First-principles data

As measured, CaSe (Fm-3m) has a refractive index of 2.274 (B1, at 589 nm). HSE06+D3 predicts that rocksalt CaSe (Fm-3m) (remark: of the electrons alone, at long wavelengths) has an index of refraction of 2.25 and a double refraction of 0.000. hybrid DFT (HSE06) predicts that inverse spinel CuFe2O4 (Imma) (based on the r²SCAN-rVV10 crystal structure) (remark: on the structure from r²SCAN+rVV10, of the electrons alone, at long wavelengths) has an index of refraction of 2.34 and a double refraction of 0.160. revPBE+D3 predicts that green phase BaCuO5Sm2 (remark: of the electrons alone, at long wavelengths) has an index of refraction of 2.56 and a double refraction of 0.516. r2SCAN0 predicts that La2Ti2O7 (P21) (remark: of the electrons alone, at long wavelengths) has an index of refraction of 2.13 and a double refraction of 0.0764. Measurements on Al2O4Zn (Fd-3m) find a refractive index of 1.805 (spinel, at 589 nm). r2SCAN with independent particles and HSE06's gap, at long wavelengths predicts that Al2O4Zn spinel (using the r²SCAN-relaxed structure) has an index of refraction of 1.74 and a double refraction of 0.000. B3LYP predicts that BaO5Tm2Zn (Pnma) (remark: of the electrons alone, at long wavelengths) has an index of refraction of 1.98 and a double refraction of 0.0141. revPBE predicts that h-InO3Y (remark: of the electrons alone, at long wavelengths) has an index of refraction of 2.11 and a double refraction of 0.0495. In the lab, GaAs (F-43m) shows a refractive index of 3.4 (at 1360 nm). r2SCAN0 gives zinc-blende GaAs (F-43m) (remark: of the electrons alone, at long wavelengths) an index of refraction of 3.15 and a double refraction of 0.000. Experiment gives BrCs (Pm-3m) a refractive index of 1.66 (mid-IR optics). DFT (r2SCAN) gives CsCl-type BrCs (Pm-3m) (based on the r²SCAN-rVV10 crystal structure) (remark: of the electrons alone, at long wavelengths) an index of refraction of 1.72 and a double refraction of 0.000. As measured, CLi2O3 (C2/c) has a refractive index of 1.43 (monoclinic, at 589 nm, lower of two listed values). DFT (r2SCAN) gives zabuyelite (CLi2O3) (based on the r²SCAN-rVV10 crystal structure) (remark: of the electrons alone, at long wavelengths) an index of refraction of 1.53 and a double refraction of 0.140. Measurements on F2Mn (P42/mnm) find a refractive index of 1.4 (single crystal, at 6000 nm) and a size of the birefringence of 0.029 (at 632 nm). r2SCAN+U with independent particles and G0W0's gap, at long wavelengths predicts that rutile F2Mn (P42/mnm) (structure optimized with r2SCAN+U) has an index of refraction of 1.47 and a double refraction of 0.0197. In the lab, CFeO3 (R-3c) shows a refractive index of 1.789 (calcite type, geometric mean of ordinary (twice) and extraordinary indices) and a size of the birefringence of 0.242 (siderite, at 589 nm). hybrid DFT (HSE06) predicts that calcite-type CFeO3 (remark: of the electrons alone, at long wavelengths) has an index of refraction of 1.78 and a double refraction of 0.218. When Al2O3 (R-3c) is measured, the refractive index is 1.768 (sapphire, single crystal, at 589.29 nm, 298 K) and the size of the birefringence is 0.008 (corundum, single crystal, visible). hybrid DFT (HSE06) gives α-Al2O3 (remark: of the electrons alone, at long wavelengths) an index of refraction of 1.74 and a double refraction of 0.00730. Experiment gives LiNbO3 (R3c) a refractive index of 2.2 (at 1550 nm) and a size of the birefringence of 0.09 (single crystal, at 589 nm). revPBE gives ferroelectric LiNbO3 (R3c) (remark: of the electrons alone, at long wavelengths) an index of refraction of 2.26 and a double refraction of 0.0872. In the lab, Na2O4S (Fddd) shows a refractive index of 1.485 (at 589 nm) and a size of the birefringence of 0.013 (thenardite). r2SCAN with independent particles and HSE06's gap, at 589 nm predicts that thenardite (Na2O4S) (using the r²SCAN-relaxed structure) has an index of refraction of 1.52 and a double refraction of 0.0125. BLYP gives corundum-type Mg4O9Ta2 (P-3c1) (remark: of the electrons alone, at long wavelengths) an index of refraction of 1.94 and a double refraction of 0.0193. When In2O3 (Ia-3) is measured, the refractive index is 2.08 (cubic, Tl2O3 type, at 589.3 nm). DFT (PBE) predicts that bixbyite In2O3 (remark: of the electrons alone, at long wavelengths) has an index of refraction of 2.24 and a double refraction of 0.000. Measurements on MgMoO4 (C2/m) find a refractive index of 1.84 (powder, at 589 nm, greatest principal value, grain immersion in white light). hybrid DFT (HSE06) predicts that wolframite-type MgMoO4 (remark: of the electrons alone, at long wavelengths) has an index of refraction of 2.04 and a double refraction of 0.220. Measurements on SZn (F-43m) find a refractive index of 2.25 (zincblende, at 10600 nm). Measurements on SZn (wurtzite, P63mc) find a size of the birefringence of 0.02. DFT (LDA) predicts that sphalerite (SZn) (remark: of the electrons alone, at long wavelengths) has an index of refraction of 2.49 and a double refraction of 0.000. revPBE gives double perovskite AlCa2O6Ta (remark: of the electrons alone, at long wavelengths) an index of refraction of 2.07 and a double refraction of 0.0158. As measured, BrRb (Fm-3m) has a refractive index of 1.6 (at 351 nm). BLYP predicts that rocksalt BrRb (remark: of the electrons alone, at long wavelengths) has an index of refraction of 1.54 and a double refraction of 0.000. Experimentally, O4PTb (I41/amd) has a refractive index of 1.866 (at 589 nm, along c). DFT (PBEsol) predicts that xenotime O4PTb (remark: of the electrons alone, at long wavelengths) has an index of refraction of 1.83 and a double refraction of 0.111. PBE+D3 gives Ba5O15Ta4 (P-3m1) (remark: of the electrons alone, at long wavelengths) an index of refraction of 2.18 and a double refraction of 0.116. In the lab, CaO (Fm-3m) shows a refractive index of 1.837 (single crystal, at 589 nm, 298 K). r2SCAN with independent particles and HSE06's gap, at long wavelengths predicts that lime (CaO) (using the r²SCAN-relaxed structure) has an index of refraction of 1.82 and a double refraction of 0.000.